At the r2SCAN level, LiMoF5 in P4/n shows a largest atomic magnetic moment of 1.04 μB, a magnetisation μ0M of 0.00 T and an energy advantage of parallel spin alignment over the best alternative arrangement of -55 meV per magnetic atom. At the r2SCAN level, Rb2UF6 (rubidium hexafluorouranate(IV)) in Cmcm shows a largest atomic magnetic moment of 1.66 μB, a magnetisation μ0M of 0.00 T and an energy advantage of parallel spin alignment over the best alternative arrangement of -1 meV per magnetic atom. At the r2SCAN level, Ti2O2F in C2/c shows a largest atomic magnetic moment of 0.75 μB, a magnetisation μ0M of 0.00 T, a magnitude of the spin polarization at the Fermi level of 0.0 % and an energy advantage of parallel spin alignment over the best alternative arrangement of -43.1 meV per magnetic atom. Experimentally, RbCoCl3 (P63/mmc) has an ordered moment of 3.19 μB (for Co, 1.5 K, neutron powder diffraction). At the r2SCAN+U level, RbCoCl3 (rubidium cobalt trichloride) in Pm-3m shows a largest atomic magnetic moment of 2.65 μB, a magnetisation μ0M of 0.00 T and an energy advantage of parallel spin alignment over the best alternative arrangement of -77 meV per magnetic atom. At the r2SCAN level, BaLa2Cu2O6 in I4/mmm shows a largest atomic magnetic moment of 0.49 μB, a magnetisation μ0M of 0.00 T and an energy advantage of parallel spin alignment over the best alternative arrangement of -69 meV per magnetic atom. According to r2SCAN+U, BaNi2TeO6 in P312 has a largest atomic magnetic moment of 1.70 μB, a magnetisation μ0M of 0.32 T and an energy advantage of parallel spin alignment over the best alternative arrangement of 0.0 meV per magnetic atom. According to r2SCAN+U, ScVF6 in Imma (remark: the magnetic order is undecided) has a largest atomic magnetic moment of 1.55 μB, a magnetisation μ0M of 0.16 T and an energy advantage of parallel spin alignment over the best alternative arrangement of 0.0 meV per magnetic atom. In the lab, Co2SiO4 (Pnma) shows an ordered moment of 3.3 μB (orthorhombic, for Co, 4.2 K). At the r2SCAN+U level, olivine cobalt(II) orthosilicate shows a largest atomic magnetic moment of 2.62 μB, a magnetisation μ0M of 0.00 T and an energy advantage of parallel spin alignment over the best alternative arrangement of -10 meV per magnetic atom. At the r2SCAN+U level, Cs2CaCeI6 in Fm-3m shows a largest atomic magnetic moment of 1.60 μB, a magnetisation μ0M of 0.05 T, a magnitude of the spin polarization at the Fermi level of 99 % and an energy advantage of parallel spin alignment over the best alternative arrangement of 27 meV per magnetic atom. At the r2SCAN level, Fe2Mo3N6 in P63/mcm shows a largest atomic magnetic moment of 3.53 μB, a magnetisation μ0M of 0.00 T, a magnitude of the spin polarization at the Fermi level of 0.0 % and an energy advantage of parallel spin alignment over the best alternative arrangement of -232 meV per magnetic atom. According to r2SCAN, MnZnGe in Pnma has a largest atomic magnetic moment of 3.94 μB, a magnetisation μ0M of 0.00 T, a magnitude of the spin polarization at the Fermi level of 0.0 % and an energy advantage of parallel spin alignment over the best alternative arrangement of -121 meV per magnetic atom. At the r2SCAN+rVV10 level, AcVF6 in R-3 (remark: the magnetic order is undecided) shows a largest atomic magnetic moment of 1.51 μB, a magnetisation μ0M of 0.23 T and an energy advantage of parallel spin alignment over the best alternative arrangement of 0.0 meV per magnetic atom.